With r2SCAN, we obtain for Ti3Al7 [C2/m] a N(E) within ~0.2 eV of EF of 0.443 states/eV per atom.

With PBEsol, we obtain for Mg2Cd3ZnO6 [P2/m] (-1.5% uniaxial strain along [010]) a V/N of 11.8 Å³ per atom.

Calculations on ordered InAs0.5SbP2.5 [I-4m2] with r2SCAN yield a minimum optical phonon frequency ω_min at the Γ point (imaginary modes negative) of 31.22 cm^-1.

Calculations on Nb2CoRu3 [Cmmm] with PBEsol yield a formation energy of -0.19 eV per atom.

Calculations on CuZn2AlTe4 [C2] with SevenNet-0 (machine-learned potential) yield a V/N of 28.8 Å³ per atom.

Calculations on MnPd2Al4 [R-3m] (spins alternating (10-10) planes) with HISS yield a N(E) within ~0.4 eV of EF of 0.238 states/eV per atom and a largest on-site spin moment of 3.977 μ_B.

With MEAM (force field), we obtain for MnFe2Ni [P4/mmm] (+0.8% biaxial strain in the (001) plane) a V/N of 11.8 Å³ per atom.

Calculations on NaClF6 [R-3m] with HSE06 yield a calculated lowest direct bandgap of 4.470 eV.

Calculations on Hf2Mn3Co [R-3m] with PET-OMat-S (machine-learned potential) yield a single-crystal elastic constant C44 of 68.06 GPa, a Poisson's ratio (Voigt–Reuss–Hill average) of 0.360, a longitudinal sound velocity vl (polycrystalline) of 4.521 km/s, a polycrystalline transverse sound velocity of 2.114 km/s and an elastic Debye temperature θD of 294.9 K.

Calculations on NiRhPdGa [F-43m] with revTPSS yield a N(E) within ~0.2 eV of EF of 1.008 states/eV per atom, an average Fermi velocity of 1.883 10⁵ m/s, a spin polarization near the Fermi level of -74.06 % and a largest on-site spin moment of 0.694 μ_B.

Calculations on KSrBi [P4/nmm] with AM05 yield an electron effective mass m* of 0.15 mₑ.

With r2SCAN, we obtain for Rb2GeBr2I2 [I4/mmm] an elastic Debye temperature θD of 135.3 K.

With rev-vdW-DF2, we obtain for ordered Sn0.5Ge0.5Se0.25Te0.75 [Pm] (+1.6% uniaxial strain along [010], other dimensions held) a hole conductivity effective mass (directional harmonic mean) of 0.242 mₑ, a strain energy of 1.341 meV/atom and a stress along the uniaxial loading direction (positive for tension) of 0.986 GPa.

With PBEsol+DMFT, we obtain for TaCo4Cu [F-43m] (+4.5% biaxial strain in the (001) plane) a maximum dynamically screened moment of a d shell in the paramagnetic state of 0.420 μ_B, a largest instantaneous d-electron local moment of 1.492 μ_B and an effective mass enhancement of 1.709.

With PET-OMat-S (machine-learned potential), we obtain for NiAl2 [Fm-3m] a formation energy of -0.44 eV per atom.

When HfO2 (P21/c) is measured, the volume is 11.53 Å³/atom (diffraction). Calculations on polar orthorhombic HfO2 [Pca2_1] with PET-OMat-S+D3(BJ) (machine-learned potential) yield a V/N of 11.1 Å³ per atom.